Simulation summary

With PBE, we obtain for D022 vanadium trialuminide a volume of 14.7 Å^3/atom.
With r2SCAN, we obtain for Ti₂ZrBa₃O₉ (space group Pmm2) (+3.6% biaxial strain in the (001) plane, other dimensions held) an average nearest-neighbor distance of 2.156 Å, a shortest Zr–neighbor distance in the first coordination shell of 2.069 Å and a largest Zr–ligand distance in the first coordination shell of 2.222 Å.
With MACE-MPA-0 (machine-learned potential), we obtain for TiNbCSi (space group P4/mmm) a volume of 13.5 Å^3/atom.
With WC, we obtain for Nb₄CP₃ (space group Pmmm) (at 20 GPa) a N(E) within ~0.2 eV of EF of 0.512 states/eV per atom.
With rev-vdW-DF2, we obtain for CrSBr (space group Pmmn) (-0.8% uniaxial strain along [001]) a net spin moment of 1.00 Bohr magnetons per atom. Experimentally, unstrained CrSBr (orthorhombic layered van der Waals, Pmmn) has a saturation moment per atom of 0.9167 μB (single crystal, in a saturating field, magnetization).
Calculations on a two-dimensional (2D) nanosheet of MoSnSe₄ (+1.6% uniaxial strain in its plane, at right angles to a shortest lattice vector) with LDA yield an E_vac − EF of 5.40 eV.
Calculations on Ti₂TaC₂Si (space group P-6m2) with SevenNet-0 (machine-learned potential) yield an enthalpy of formation of -0.83 eV/atom.
Calculations on Sc₂Ge₂S₅ (space group P-3m1) with LDA (remark: doubtful: it includes the strain energy of another functional's geometry) yield an enthalpy of formation of -1.41 eV/atom.
Calculations on Ti₂SnSr₃O₉ (space group P4/mmm) with LAK yield an effective mass of electrons of 0.72 m_0.
Calculations on ordered Sn₀.₁₂₅Si₀.₈₇₅ (space group Pmm2) with PET-OMAD-S (machine-learned potential) yield a volume of 21.5 Å^3/atom.
Calculations on TiHfSrBaO₆ (space group Pmmm) with PBE yield a cell length a of 4.092 Å, a b of 5.747 Å, a lattice parameter c of 5.749 Å, a density of 6.721 g/cm³ and an average nearest-neighbor distance of 2.177 Å.
Calculations on anatase hafnia (at 9 GPa) with PET-OMat-S (machine-learned potential) yield a volume of 13.5 Å^3/atom. As measured, HfO2 (P21/c) at ambient pressure has a volume of 11.53 Å³/atom (diffraction).
With PBE, we obtain for ordered Ga₀.₅Al₀.₅Sb (space group Ima2) a volume of 30.1 Å^3/atom.
Calculations on CuCoNb (space group Imma) (-1.2% uniaxial strain along [001]) with r2SCAN yield a largest Nb–ligand distance in the first coordination shell of 2.978 Å and a mean transverse normal strain of 0.487 %.
With PBE, we obtain for rock-salt InN (space group Fm-3m) a volume of 13.0 Å^3/atom. In the lab, InN (P63mc) shows a volume of 15.39 Å³/atom (diffraction).
With LDA, we obtain for TiLa₂CaO₆ (space group P2₁/c) (-0.75% uniaxial strain along [010]) a strain energy Es of 0.337 meV atom⁻¹ and an axial stress under uniaxial loading (tensile positive) of -1.102 GPa.